HfPt8 (I4/mmm): calculated and measured properties

Lattice constant c: calculated: r²SCAN 3.962 Å | measured: 3.955 Å (polycrystal, X-ray diffraction at room temperature)
Lattice constant a: calculated: r²SCAN 8.431 Å | measured: 8.4 Å (polycrystal, X-ray diffraction at room temperature)